* Ag₅VS₄Br₂ in Amm2: HSE06 calculated band gap 1.18 eV
* RbPdAuCl₆ (rubidium palladium gold chloride) in Cm: r2SCAN+rVV10 calculated band gap 0.79 eV
* La₃Y₂NpN₆ (lanthanum yttrium neptunium nitride) in C2/m: HSE06 calculated band gap 0.00 eV
* FeCoB (iron cobalt boride) in Pnma: r²SCAN calculated band gap 0.00 eV
* Na₄CePu₃S₈ (sodium cerium plutonium sulfide) in R3̄m: HSE06 calculated band gap 2.36 eV
* KLuS2 in R-3m: HSE06 calculated band gap 3.32 eV; vs measured: optical gap = 4.03 eV (at room temperature, by photoluminescence excitation, on Eu-doped single-crystalline platelets)
* InRu₂O₆ (indium ruthenium oxide) in P3̄m1: HSE06 calculated band gap 0.59 eV
* Ba₄NdMn₃O₁₂ (barium neodymium manganese oxide) in R3̄m: HSE06 (remark: 4f levels left out) calculated band gap 0.00 eV